Calculated properties

Compound  Symmetry  System  Method  Remark  Result  lab value
rhombohedral ordered InP0.6As0.4  R3m  -  GFN1-xTB (tight binding)  -  atomic volume 27.1 Å^3/atom  -
rhombohedral ordered Ga0.5Al0.5Sb  R3m  biaxial ε_∥ = -1%, (0001) plane  DFT-PBEsol  -  strain energy 2.234 meV per atom; average in-plane stress (σ_xx + σ_yy)/2 (tensile > 0) -1.205 GPa  -
orthorhombic Mg1 O4 Sc1 Y1  Aem2  under 6 GPa  DFT-PBE  -  calculated energy band gap 3.65 eV  -
marcasite-type OsAs2  -  -  DFT-PBEsol  -  atomic volume 16.9 Å^3/atom  volume 16.82 Å³/atom (diffraction)
orthorhombic Na1 O8 Ta3  Pmmn  +1.2% axial strain in the [010] direction  SevenNet-0+D3(BJ) (machine-learned potential)  -  strain energy 0.715 meV per atom; uniaxial stress σ (positive in tension) 1.335 GPa  -
magnetite (ferroferric oxide)  Fd-3m  -1.2% axial strain in the [111] direction  DFT-PBE  not the ground state; doubtful: the cells may be in different spin or electronic states, so their differences needn't come from the stated change  a 8.429 Å; density ρ 5.135 g cm⁻³; average nearest-neighbor distance 1.958 Å; shortest Fe–neighbor distance in the first coordination shell 1.907 Å; longest Fe–X distance (X = first-shell neighbor) 2.089 Å; average transverse strain -0.948 %  unstrained Fe3O4 (cubic, Fd-3m): density 5180 kg/m³ (293 K); unstrained Fe3O4 (spinel, Fd-3m): a = 8.394 Å
monoclinic Cr2 Cu1 S2 Te2  Cm  biaxial ε_∥ = -2.25%, (100) plane  DFT-PBEsol  -  a 12.70 Å; b 7.103 Å; c lattice constant 7.202 Å; density ρ 6.001 g cm⁻³; average nearest-neighbor distance 2.339 Å; shortest Cu–neighbor distance in the first coordination shell 2.162 Å  -
orthorhombic Al4 As2 P1 Sb1  Pmm2  (001) biaxial strain, ε_∥ = +3%, ε_⊥ = 0  GFN1-xTB (tight binding)  -  strain energy 16.30 meV per atom; average in-plane stress (σ_xx + σ_yy)/2 (tensile > 0) 3.656 GPa  -
trigonal Y2O2Se (yttrium oxyselenide)  P-3m1  +1% axial strain in the [0001] direction  HSE06@PBE  -  calculated minimum direct band gap 3.278 eV  -
cubic perovskite rubidium zinc fluoride  Pm-3m  (111) biaxial strain, ε_∥ = +1.5%, ε_⊥ = 0  DFT-PBE  -  frequency of the lowest Γ-point optical mode (negative values denote imaginary frequencies) 102.7 cm⁻¹; ⟨ε_∞⟩ 2.494; long-wavelength refractive index n_∞ averaged over polarisation directions 1.579; birefringence Δn (n_e − n_o) -0.002  unstrained RbZnF3 (Pm-3m): refractive index 1.508 (powder, at 589 nm, grain immersion)
tetragonal LiInO2 (lithium indium oxide)  P4/nmm  biaxial ε_∥ = +1.5%, (001) plane  DFT (LDA)  -  atomic volume 11.4 Å^3/atom  -
purple plague (AuAl2)  Fm-3m  in the AuGa2 lattice  SevenNet-0 (machine-learned potential)  -  arithmetic mean of the Voigt and Reuss shear moduli 13.91 GPa; Hill-averaged Young's modulus 39.08 GPa; elastic modulus C11 79.51 GPa; elastic modulus C12 63.37 GPa; elastic modulus C44 20.02 GPa; ν (Hill average) 0.405  -
rhombohedral As2 In7 P5  R3m  -2.4% axial strain in the [0001] direction  DFT-PBEsol  -  strain energy 4.822 meV per atom; uniaxial stress σ (positive in tension) -2.418 GPa  -
tetragonal Fe1 Ga2 Ge2 Mo1  P-4m2  +1.6% axial strain in the [100] direction  DFT (LDA)  -  atomic volume 15.2 Å^3/atom  -
Pb2SnHf3O9  P-3m1  -  r²SCAN+rVV10  -  formation energy from the elements -2.72 eV atom⁻¹  -
rhombohedral As2 B3 In1 N2  R3m  under 16 GPa  DFT-r2SCAN  -  atomic volume 11.3 Å^3/atom  -
ilmenite sodium antimonate  R-3  biaxial ε_∥ = +0.5%, (0001) plane  DFT-PBEsol  -  calculated energy band gap 2.70 eV  unstrained NaSbO3 (ilmenite, R-3): band gap 3.6 eV
rock salt hafnium monocarbide  -  strained +1.12% in shear between [001] and [110]  DFT-r2SCAN  -  calculated energy band gap 0.00 eV  -
tetragonal Co2 Ni1 Rh1  P4/mmm  -  DFT-PBEsol  -  density ρ 10.22 g cm⁻³; average nearest-neighbor distance 2.477 Å; a 2.539 Å; c lattice constant 7.039 Å; ⟨d_NN⟩ (Rh site, 12-fold coordination) 2.562 Å  -
GaIn4P4As  R3m  -  GFN1-xTB (tight binding)  -  K_0 66 GPa  -
tetragonal Mg1 S3 Ti1  P4mm  -  vdW-DF-C09  -  atomic volume 23.2 Å^3/atom  -
orthorhombic K1 La1 O6 Ti2  Amm2  under 8 GPa  DFT-PBE  -  calculated minimum direct band gap 2.125 eV  -
Pr2Mn3Sb4S12  Cm  -  DFT-PBE  -  atomic volume 22.4 Å^3/atom  Pr2Mn3Sb4S12 (C2/m): volume 22.34 Å³/atom (293 K, diffraction)
orthorhombic Mn1 Pd2 Zn1  Pmmm  -  DFT-PBE  -  magnetic moment 1.09 μB per atom  -
trigonal As1 Ga3 In1 N3  P3m1  -  PET-OMat-S (machine-learned potential)  -  frequency of the lowest Γ-point optical mode (negative values denote imaginary frequencies) 59.65 cm⁻¹  -
orthorhombic Mg2 Se3 Te1 Zn2  Fmm2  biaxial ε_∥ = -1.5%, (001) plane  PBE+D3(BJ)  -  hole effective mass m_h* harmonically averaged over directions 0.363 m0  -
tetragonal Ba1 Hf2 O6 Sr1  P4/mmm  biaxial ε_∥ = +1.5%, (001) plane  PET-OMat-S (machine-learned potential)  -  strain energy 7.034 meV per atom; average in-plane stress (σ_xx + σ_yy)/2 (tensile > 0) 5.014 GPa  -
NaLiBi2O6  R3  on the lattice of NaLiNb2O6  DFT-PBE  -  average nearest-neighbor distance 2.056 Å; ⟨d_NN⟩ (Bi site, 3-fold coordination) 2.071 Å  -
Cd3ZnTe4  P-43m  -  DFT-PBE  -  atomic volume 34.5 Å^3/atom  -
orthorhombic Fe1 I1 P1  Pmn21  -  DFT-PBEsol  -  K_0 103 GPa  -
hexagonal Mo1 Se4 Ta1  P-6m2  -  DFT (LDA)  -  D(E) averaged from about 0.2 eV below to about 0.2 eV above E_F 0.442 states/eV per atom  -
trigonal Cd1 Hg1 Se1 Te1  P3m1  -  PW91+U  without LO-TO splitting  highest-frequency Γ mode without LO–TO splitting 150 cm⁻¹  -